Within MACE-MPA-0 (machine-learned potential), Zn3O2Te (space group Imm2) is found to have a shear modulus (Hill average) of 24.30 GPa and a Young's modulus (Hill average) of 66.21 GPa. cubic ordered Zn0.25Hg0.75Se (space group #215) was studied in PBEsol, where its shear modulus (Hill average) equals 16.72 GPa, its Young's modulus (Hill average) equals 45.52 GPa, its elastic constant C11 equals 66.92 GPa, its elastic constant C12 equals 48.26 GPa, its elastic constant C44 equals 24.71 GPa and its Poisson's ratio (Hill average) equals 0.361. 3C-SiC (+1.2% uniaxial strain parallel to [001]) was studied in PET-OMat-S (machine-learned potential), where its energy relative to the unstrained cell equals 1.533 meV/atom and its uniaxial stress, positive in tension equals 3.941 GPa. Within HSE06, a sheet of Mo3WS4Se4 is found to have a theoretical band gap of 2.22 eV. Within HSE06@PBE, cubic Mg3Y2As4 (space group #215) (biaxially strained by -0.75% in the (001) plane) is found to have a theoretical smallest direct gap of 2.352 eV. rhombohedral SrHfP2 (space group #166) was studied in PBEsol, where its volume equals 21.9 Å³/atom. Within LDA, tetragonal InLiO (space group #123) ((001) biaxial strain, ε∥ = +1.5%, ε⊥ = 0) is found to have a density of states within about 0.2 eV of the Fermi level of 0.156 states/eV per atom, an energy relative to the unstrained cell of 3.195 meV/atom and a mean in-plane stress, positive in tension of 2.530 GPa. Within PBEsol, tetragonal VFe2Co (space group #123) (-0.75% uniaxial strain parallel to [100]) (remark: doubtful) is found to have a net moment of 1.08 μB/atom. trigonal AlBCSe (space group #156) was studied in rVV10 (remark: without LO-TO splitting), where its top optical phonon equals 956 cm-1. cubic BaSrHf2O6 (space group #225) was studied in r2SCAN, where its volume equals 14.1 Å³/atom. Within r2SCAN, monoclinic In6S7 (space group #11) is found to have a theoretical smallest direct gap of 0.462 eV. In the lab, In6S7 (P21/m) shows a band gap of 0.75 eV (intrinsic dark conductivity). tetragonal Pt4AgZnIn2 (space group #123) was studied in PBEsol, where its theoretical band gap equals 0.00 eV. Within GW (G₀W₀@PBEsol), ScAlN2 (space group P3m1) (at 16 GPa) is found to have a theoretical band gap of 3.19 eV. Within PBEsol, trigonal AgGaOS (space group #156) is found to have a density of 5.760 g/cm³, a mean distance to the nearest neighbour of 2.147 Å, a lattice constant a of 3.351 Å, a lattice constant c of 6.687 Å and a mean distance from the Ga site to its 4 nearest neighbours of 2.072 Å. Within GFN1-xTB (tight binding), trigonal Ti3O (space group #149) (biaxially strained by +2% in the (0001) plane) is found to have a density of states within about 0.4 eV of the Fermi level of 2.721 states/eV per atom. A sheet of InSe was studied in PET-OMAD-S+D3(BJ) (machine-learned potential), where its lowest optical phonon at the zone centre (negative if imaginary) equals 28.04 cm⁻¹.